Computed values

Calculations on the Mg-Co-Ga compound Mg3Co2Ga [Fd-3m] with DFT (PBE) yield a volume per atom of 15.8 Å^3/atom.
With PET-OMat-S (machine-learned potential), we obtain for NbTi3Si8 [Pmm2] (+2% uniaxial strain along [100]) a volume per atom of 14.7 Å^3/atom.
Calculations on Sc2TiO5 (scandium titanium oxide) [Cmc21] with MACE-MPA-0 (machine-learned potential) yield a volume per atom of 12.8 Å^3/atom.
Calculations on cubic perovskite BaZrO3 (under 4 GPa) with MACE-MPA-0 (machine-learned potential) yield a volume per atom of 15.0 Å^3/atom. In the lab, BaZrO3 (Pm-3m) at ambient pressure shows a volume of 14.73 Å³/atom (diffraction).